DFT results

Formula  Space group  System  Theory  Remark  Result  experiment
Pb₂K₂O₃  I2₁3  -  LDA  -  volume 20 Å³ per atom  volume 21.31 Å³/atom (diffraction)
NbAuAl2  P4/mmm  +2% biaxial strain in the (100) plane  r2SCAN+SOC  -  volume 16 Å³ per atom  -
AsS₂  C2/m  -  LDA  without LO-TO splitting  highest zone-center phonon 471 cm⁻¹  -
Mo2SiGe  Cmmm  on the lattice of Ti2SiGe  r2SCAN  -  density of states within about 0.2 eV of the Fermi level 0.845 states/eV per atom; mean Fermi velocity 4.840 10⁵ m/s  -
Pd₅CuTi₂  I4/mmm  -  r2SCAN  -  lowest optical phonon at the zone centre (negative if imaginary) 85.11 cm⁻¹  -
PbHfSr₄O₈  P2/m  +4.5% shear, axes [001] and [010]  r2SCAN+SOC  -  energy relative to the unstrained cell 6.133 meV/atom; shear stress 2.866 GPa  -
AlInMgSe₄  I4̄  ε_biax = +1.5% in the (110) plane  DD-RSH-CAM  -  calculated band gap 3.3 eV  -
Sn₃S₅Se  R3  -  rVV10  -  elastic constant C13 17.33 GPa; elastic constant C33 32.38 GPa; elastic constant C44 9.85 GPa; Poisson's ratio (Hill average) 0.266  -
Hg₃BeS₄  I4̄2m  ε_biax = +1% in the (001) plane, all other strains zero  PET-OMAD-S (machine-learned potential)  without LO-TO splitting  highest zone-center phonon 482 cm⁻¹  -
GaZn₂LiS₄  I4̄2m  -  HSE06  -  calculated band gap 3.7 eV  -
VFe4AlSi2  R-3m  -  HISS  -  bulk modulus 292 GPa  -
Ga₂Pt₂YSr  P3̄m1  -  vdW-DF  doubtful: it includes the strain energy of another functional's geometry  formation energy -1.0 eV per atom  -